{"formula": "Tl₃LaO₆", "sg": "Ia3̄, #206", "xc": "HSE", "calculated bandgap energy [eV]": 1.33}
{"formula": "SrCu₂Ga₃", "sg": "P6/mmm, #191", "xc": "r2SCAN+rVV10", "calculated bandgap energy [eV]": 0.00}
{"formula": "orthorhombic SrSnO₃", "sg": "Pnma, #62", "expt.": "band gap 4.16 eV", "xc": "G0W0 with spin-orbit coupling", "calculated bandgap energy [eV]": 4.09}
{"formula": "Pb₂WO₅", "sg": "C2/m, #12", "expt.": "band gap 3.9 eV (powder, UV/Vis reflectance absorption edge)", "xc": "HSE", "calculated bandgap energy [eV]": 4.21}
{"formula": "K₂ZnGeSe₄", "sg": "I4̄2m, #121", "xc": "HSE", "calculated bandgap energy [eV]": 2.62}
{"formula": "LiZnPS₄", "sg": "I4̄, #82", "expt.": "optical gap 3.38 eV (at an unstated temperature)", "xc": "r2SCAN+rVV10", "calculated bandgap energy [eV]": 3.00}
{"formula": "LuY17Bi6O36", "sg": "P1", "xc": "r2SCANh", "calculated bandgap energy [eV]": 3.77}
{"formula": "Hf₂Se", "sg": "P4/nmm, #129", "xc": "r2SCAN+rVV10", "calculated bandgap energy [eV]": 0.00}
{"formula": "Sc₁₇GaMo₃O₃₆", "sg": "P1, #1", "xc": "r2SCANh", "calculated bandgap energy [eV]": 3.62}
{"formula": "Cu2MgIn2S5", "sg": "Cm", "xc": "HSE", "calculated bandgap energy [eV]": 1.29}
{"formula": "Y₃Zr₂N₄", "sg": "P3̄m1, #164", "xc": "r²SCAN", "calculated bandgap energy [eV]": 0.00}
{"formula": "Cu4MnSe4", "sg": "I-42m", "xc": "r2SCAN+rVV10", "calculated bandgap energy [eV]": 0.00}
{"formula": "Sc₃GeSe₂", "sg": "Immm, #71", "xc": "r2SCAN+rVV10", "calculated bandgap energy [eV]": 0.00}
{"formula": "Ti₂NbO₆", "sg": "P4₂/mnm, #136", "xc": "PBE0", "calculated bandgap energy [eV]": 2.15}
{"formula": "Ca₂TiWO₆", "sg": "P2₁/c, #14", "xc": "r²SCAN", "calculated bandgap energy [eV]": 0.00}
{"formula": "TiWB", "sg": "Fmmm, #69", "xc": "r²SCAN", "calculated bandgap energy [eV]": 0.00}